Task: estimate the r2SCAN meta-GGA result for Ni3C in R-3c (+1.2% biaxial strain in the (0001) plane).
Answer: average DOS within approximately ±0.2 eV of the Fermi level 0.617 states/eV per atom, E_strained − E_unstrained 2.413 meV/atom and average in-plane stress (tensile positive) 3.363 GPa

Q: What does r2SCAN+SOC give for BaSrPt2Ga2 intermetallic in #164?
A: The average DOS within approximately ±0.2 eV of the Fermi level is 0.556 states/eV per atom.

Task: estimate the vdW-DF3-opt2 result for HfNbNi intermetallic in #46 (constrained to the TaNbNi lattice).
Answer: average DOS within approximately ±0.2 eV of the Fermi level 0.945 states/eV per atom

Q: What does TM give for Au2CuSbSe4 in #121 (at p = 0.5 GPa)?
A: The average DOS within approximately ±0.2 eV of the Fermi level is 0.455 states/eV per atom.

Task: estimate the DFT (PBEsol) result for lanthanum nickel silicide (LaNi2Si2) in #139.
Answer: average DOS within approximately ±0.2 eV of the Fermi level 0.797 states/eV per atom, Voigt–Reuss–Hill shear modulus 63.69 GPa, E_Hill 164.5 GPa, elastic stiffness coefficient c11 229.0 GPa, elastic stiffness coefficient c12 79.00 GPa and elastic stiffness coefficient c13 97.90 GPa

Task: estimate the DFT (PBEsol) result for Hf2Sn intermetallic in #140.
Answer: average DOS within approximately ±0.2 eV of the Fermi level 0.367 states/eV per atom, Voigt–Reuss–Hill shear modulus 65.73 GPa, E_Hill 167.4 GPa, elastic stiffness coefficient c11 195.4 GPa, elastic stiffness coefficient c12 91.09 GPa and elastic stiffness coefficient c13 74.05 GPa

Q: What does LDA (VWN) give for Ta2Mo3 intermetallic in #166 (constrained to the V2Mo3 lattice)?
A: The average DOS within approximately ±0.2 eV of the Fermi level is 0.497 states/eV per atom.

Q: What does DFT-LDA give for Ta3W2Mo intermetallic in #123?
A: The average DOS within approximately ±0.2 eV of the Fermi level is 0.724 states/eV per atom.

Task: estimate the HSE06 hybrid DFT result for CaCu intermetallic in #221.
Answer: average DOS within approximately ±0.2 eV of the Fermi level 0.744 states/eV per atom and average band velocity magnitude at EF 6.324 10⁵ m/s

Task: estimate the r2SCAN meta-GGA result for calcium lanthanum nickel silicide (CaLaNi2Si4) in #38 ((100) biaxial strain, ε = +1%).
Answer: average DOS within approximately ±0.2 eV of the Fermi level 0.397 states/eV per atom, E_strained − E_unstrained 2.124 meV/atom and average in-plane stress (tensile positive) 1.977 GPa

Task: estimate the r2SCAN meta-GGA result for Li5Pd intermetallic in #189 (constrained to the Mg5Pd lattice).
Answer: average DOS within approximately ±0.2 eV of the Fermi level 0.331 states/eV per atom

Task: estimate the WC result for yttrium nickel telluride (Y2Ni2Te) in #187.
Answer: average DOS within approximately ±0.2 eV of the Fermi level 1.196 states/eV per atom

Q: What does HSE06 hybrid DFT give for NbCdGa2 intermetallic in #123 (constrained to the HfCdGa2 lattice)?
A: The average DOS within approximately ±0.2 eV of the Fermi level is 0.463 states/eV per atom and the average band velocity magnitude at EF is 5.477 10⁵ m/s.

Q: What does DFT (PBEsol) give for Ti2SSe3 in Pm (-1.5% uniaxial strain along [100])?
A: The average DOS within approximately ±0.2 eV of the Fermi level is 0.287 states/eV per atom.

Task: estimate the r2SCAN meta-GGA result for TaRu2Si in P4/mmm (on the lattice of WRu2Si).
Answer: average DOS within approximately ±0.2 eV of the Fermi level 0.680 states/eV per atom and average band velocity magnitude at EF 4.998 10⁵ m/s

Task: estimate the HSE06 hybrid DFT result for zirconium titanium tin phosphide (Zr3Ti3Sn2P) in #189 (constrained to the Zr3Ti3Ge2P lattice).
Answer: average DOS within approximately ±0.2 eV of the Fermi level 0.216 states/eV per atom

Task: estimate the r2SCAN meta-GGA result for CaYCuAl intermetallic in #216.
Answer: average DOS within approximately ±0.2 eV of the Fermi level 0.544 states/eV per atom, average band velocity magnitude at EF 5.245 10⁵ m/s, polarization-averaged intraband plasma energy 4.669 eV and direction-averaged ρλ 13.16 10⁻¹⁶ Ω m²

Task: estimate the rSCAN result for PtZn3 intermetallic in #187.
Answer: average DOS within approximately ±0.2 eV of the Fermi level 0.349 states/eV per atom and average band velocity magnitude at EF 7.974 10⁵ m/s

Task: estimate the HISS result for BaSrZn4In2Ga2 in #38 (remark: doubtful).
Answer: average DOS within approximately ±0.2 eV of the Fermi level 0.304 states/eV per atom

Task: estimate the vdW-DF2 result for Sc2Ni2Pb in Immm.
Answer: average DOS within approximately ±0.2 eV of the Fermi level 0.639 states/eV per atom

Task: estimate the DFT (PBEsol) result for NbTaV in Imma.
Answer: average DOS within approximately ±0.2 eV of the Fermi level 1.260 states/eV per atom

Q: What does HSE06 hybrid DFT give for MoRh in P4/mmm?
A: The average DOS within approximately ±0.2 eV of the Fermi level is 0.393 states/eV per atom and the average band velocity magnitude at EF is 9.151 10⁵ m/s.

Q: What does DFT (PBEsol) give for Ta4Pd intermetallic in #69?
A: The average DOS within approximately ±0.2 eV of the Fermi level is 1.034 states/eV per atom, the Voigt–Reuss–Hill shear modulus is 54.49 GPa, the E_Hill is 150.5 GPa, the Poisson's ratio νH in the Hill approximation is 0.381, the polycrystalline longitudinal elastic wave velocity vl is 4.176 km s⁻¹ and the shear sound speed (polycrystalline) is 1.832 km s⁻¹.

Q: What does HSEsol give for palladium boride (Pd2B) in #58 (ε = +2% along [001], all other strain components zero)?
A: The average DOS within approximately ±0.2 eV of the Fermi level is 0.209 states/eV per atom, the E_strained − E_unstrained is 4.183 meV/atom and the applied uniaxial stress (σ > 0 for tension) is 5.165 GPa.

Q: What does r2SCAN-L give for L12 Pt3In in Pm-3m (+0.8% biaxial strain in the (111) plane)?
A: The average DOS within approximately ±0.2 eV of the Fermi level is 0.792 states/eV per atom, the average band velocity magnitude at EF is 3.877 10⁵ m/s, the E_strained − E_unstrained is 1.734 meV/atom and the average in-plane stress (tensile positive) is 2.179 GPa.

Task: estimate the r2SCAN meta-GGA result for ThSiSe in I4/mmm (+1.5% shear strain between [110] and [001]).
Answer: average DOS within approximately ±0.2 eV of the Fermi level 0.110 states/eV per atom, E_strained − E_unstrained 1.010 meV/atom and τ_shear 0.911 GPa

Task: estimate the WC result for niobium indium gallium carbide (Nb4InGaC2) in #187.
Answer: average DOS within approximately ±0.2 eV of the Fermi level 0.452 states/eV per atom

In the lab, RuO2 (P42/mnm) shows a plasma energy of 5.22 eV (Drude term of Drude-Lorentz fit, bulk) and a plasma energy of 3.16 eV (in the basal plane, for light polarised along a, at 10 K and at room temperature, from optical reflectivity, on a single crystal).
Q: What does r2SCAN meta-GGA give for rutile-type ruthenium oxide?
A: The average DOS within approximately ±0.2 eV of the Fermi level is 0.499 states/eV per atom, the polarization-averaged intraband plasma energy is 3.433 eV, the in-plane Drude plasma frequency is 3.478 eV, the Drude ħω_p (c-axis component) is 3.341 eV, the direction-averaged ρλ is 14.05 10⁻¹⁶ Ω m² and the basal-plane ρλ is 13.74 10⁻¹⁶ Ω m².

Q: What does HSE06 hybrid DFT give for Ti3Pt4 intermetallic in #139 (-0.8% axial strain in the [100] direction)?
A: The average DOS within approximately ±0.2 eV of the Fermi level is 0.498 states/eV per atom, the E_strained − E_unstrained is 0.371 meV/atom and the applied uniaxial stress (σ > 0 for tension) is -0.883 GPa.

Q: What does HSE06 hybrid DFT give for Zr3PdCu2Al3 intermetallic in #189?
A: The average DOS within approximately ±0.2 eV of the Fermi level is 0.376 states/eV per atom, the Voigt–Reuss–Hill shear modulus is 73.74 GPa, the E_Hill is 187.0 GPa, the elastic stiffness coefficient c11 is 217.7 GPa, the elastic stiffness coefficient c12 is 80.74 GPa and the elastic stiffness coefficient c13 is 104.2 GPa.

Q: What does HSE06 hybrid DFT give for Ti2W2CN3 in Pmm2?
A: The average DOS within approximately ±0.2 eV of the Fermi level is 0.167 states/eV per atom.

Task: estimate the rVV10 result for GeSbSe3 in #160.
Answer: average DOS within approximately ±0.2 eV of the Fermi level 0.655 states/eV per atom, elastic stiffness coefficient c11 63.70 GPa, elastic stiffness coefficient c12 39.75 GPa, elastic stiffness coefficient c13 26.52 GPa, elastic stiffness coefficient c33 39.83 GPa and elastic stiffness coefficient c44 -2.64 GPa